{"formula": "VRh3", "sg": "Pm-3m", "case": "+1.6% biaxial strain in the (001) plane", "xc": "PET-MAD-S 1.6 (machine-learned potential)", "energy relative to the unstrained cell [meV/atom]": 7.845, "mean in-plane stress, positive in tension [GPa]": 5.775}
{"formula": "InAl3SbAs3", "sg": "P3m1", "xc": "DFT (LDA)", "remark": "doubtful: the gap is so narrow that the bands may be inverted", "hole mass (harmonic mean over directions) [m_e]": 0.129}
{"formula": "RaSrSTe", "sg": "Cm", "xc": "PET-MAD-S 1.6 (machine-learned potential)", "transverse speed of sound in a polycrystal [km/s]": 1.862, "elastic Debye temperature [K]": 186.3}
{"formula": "NaCaLuH6", "sg": "P-6", "case": "+0.8% (11-20) biaxial strain", "xc": "DFT (r2SCAN)", "volume [Å³ per atom]": 10.9}
{"formula": "Ti3Ru", "sg": "Fm-3m", "case": "at 7.5 GPa", "xc": "DFT (r2SCAN)", "lattice constant a [Å]": 6.226, "density [g/cm³]": 6.734, "mean distance to the nearest neighbour [Å]": 2.696, "shortest distance from Ti to its first shell of neighbours [Å]": 2.696, "longest distance from Ti to its first shell of neighbours [Å]": 2.696, "change in volume [%]": -4.328}
{"formula": "La2NBi", "sg": "P4/nmm", "xc": "MS0", "remark": "doubtful: it includes the strain energy of another functional's geometry", "formation energy [eV per atom]": -1.37}
{"formula": "PdNi2CoIn2", "sg": "Cmmm", "xc": "PET-OMat-S (machine-learned potential)", "formation energy [eV per atom]": 0.11}
{"formula": "Cs4Rb4ZnHgBi4", "sg": "C2/m", "case": "under an applied pressure of 1 GPa", "xc": "WC", "remark": "doubtful", "hole mass (harmonic mean over directions) [m_e]": 1.040}
{"formula": "Hf2V3Rh", "sg": "R-3m", "xc": "SevenNet-0 (machine-learned potential)", "bulk modulus [GPa]": 167}
{"formula": "Ba2SrCaS4", "sg": "Imma", "xc": "PET-OMat-S+D3(BJ) (machine-learned potential)", "bulk modulus [GPa]": 49}
{"formula": "LaInH6", "sg": "R-3m", "xc": "MACE-MPA-0 (machine-learned potential)", "lowest optical phonon at the zone centre (negative if imaginary) [cm⁻¹]": 79.84}
{"formula": "CaNaAuGeS4", "sg": "C2", "xc": "DFT (r2SCAN)", "computed smallest direct gap [eV]": 2.123}
{"formula": "ScTiFe2", "sg": "P4/mmm", "xc": "DFT (r2SCAN)", "remark": "doubtful", "density of states within about 0.2 eV of the Fermi level [states/eV per atom]": 1.042, "mean Fermi velocity [10⁵ m/s]": 3.103, "spin polarisation near the Fermi level [%]": -46.84, "largest spin moment on one atom [μB]": 2.314}
{"formula": "RhPtAl2", "sg": "P4/mmm", "xc": "DFT (r2SCAN)", "reflectance at 589 nm [%]": 41.90, "refractive index at 589 nm": 2.054, "extinction coefficient at 589 nm": 2.194, "refractive index at 193 nm": 2.214, "extinction coefficient at 193 nm": 1.467}
{"formula": "ZrPt4S7Se3", "sg": "P3m1", "case": "+1.6% biaxial strain in the (0001) plane", "xc": "hybrid DFT (HSE06)", "computed band gap [eV]": 0.18}
{"formula": "MoWB", "sg": "P4/mbm", "xc": "DFT (LDA)", "density of states within about 0.4 eV of the Fermi level [states/eV per atom]": 0.581}
{"formula": "CuMoFe2Pt4", "sg": "P4/mmm", "xc": "EAM (force field)", "volume [Å³ per atom]": 13.6}
{"formula": "HfTi2Cr2N5", "sg": "R3m", "xc": "SevenNet-l3i5 (machine-learned potential)", "elastic constant C44 [GPa]": 34.39, "Poisson's ratio (Hill average)": 0.402, "longitudinal speed of sound in a polycrystal [km/s]": 5.775, "transverse speed of sound in a polycrystal [km/s]": 2.343, "elastic Debye temperature [K]": 370.9}
{"formula": "Y6C2N", "sg": "C2/m", "case": "+1.5% biaxial strain in the (010) plane", "xc": "SevenNet-l3i5 (machine-learned potential)", "volume [Å³ per atom]": 23.0}
{"formula": "NbRu3O8", "sg": "C2/m", "xc": "WC", "volume [Å³ per atom]": 10.8}
{"formula": "FeTeCl7", "sg": "P1", "case": "under an applied pressure of 2 GPa", "xc": "rev-vdW-DF2", "volume [Å³ per atom]": 24.8, "measured": "FeTeCl7 (P1) at ambient pressure: volume 29.35 Å³/atom (diffraction)"}
{"formula": "La3Ni2N6", "sg": "I4/mmm", "xc": "PET-OMat-S (machine-learned potential)", "volume [Å³ per atom]": 13.4}
{"formula": "α-KrF2", "case": "under an applied pressure of 2 GPa", "xc": "SevenNet-l3i5+D3(BJ) (machine-learned potential)", "lowest optical phonon at the zone centre (negative if imaginary) [cm⁻¹]": 129.6}
{"formula": "Nb2MoO8", "sg": "C2/m", "xc": "vdW-DF3-opt1", "density of states within about 0.4 eV of the Fermi level [states/eV per atom]": 0.174}
{"formula": "HfZr2S3Se3", "sg": "Cm", "case": "+1.6% (001) biaxial strain", "xc": "r2SCAN+D3(BJ)", "remark": "doubtful", "mean electron effective mass [electron masses]": 0.72}
{"formula": "GeSc2S4", "sg": "Cccm", "xc": "HSEsol", "computed band gap [eV]": 1.56}
{"formula": "TaPt6Ga", "sg": "P4/mmm", "xc": "DFT (r2SCAN)", "density of states within about 0.4 eV of the Fermi level [states/eV per atom]": 0.283}
{"formula": "CrNb9", "sg": "P4/mmm", "case": "at the lattice parameters of TiNb9", "xc": "DFT (r2SCAN)", "density of states within about 0.2 eV of the Fermi level [states/eV per atom]": 1.478}
{"formula": "cinnabar (HgS)", "sg": "P3221", "case": "+0.75% biaxial strain in the (11-20) plane", "xc": "r2SCAN+D3(BJ)", "volume [Å³ per atom]": 24.4, "measured": "unstrained HgS (P3221): volume 23.55 Å³/atom (diffraction)"}
{"formula": "Au2TeBr6", "sg": "R-3", "xc": "MACE-MPA-0+D3(BJ) (machine-learned potential)", "volume [Å³ per atom]": 30.4}
{"formula": "Fe7Ni", "sg": "Cmmm", "xc": "PET-OMat-S (machine-learned potential)", "lowest optical phonon at the zone centre (negative if imaginary) [cm⁻¹]": 37.79}
{"formula": "tetragonal CaWO4", "case": "ε_biax = +3% in the (100) plane, all other strains zero", "xc": "DFT-PBEsol", "hole mass (harmonic mean over directions) [m_e]": 2.199, "energy relative to the unstrained cell [meV/atom]": 11.05, "mean in-plane stress, positive in tension [GPa]": 4.728}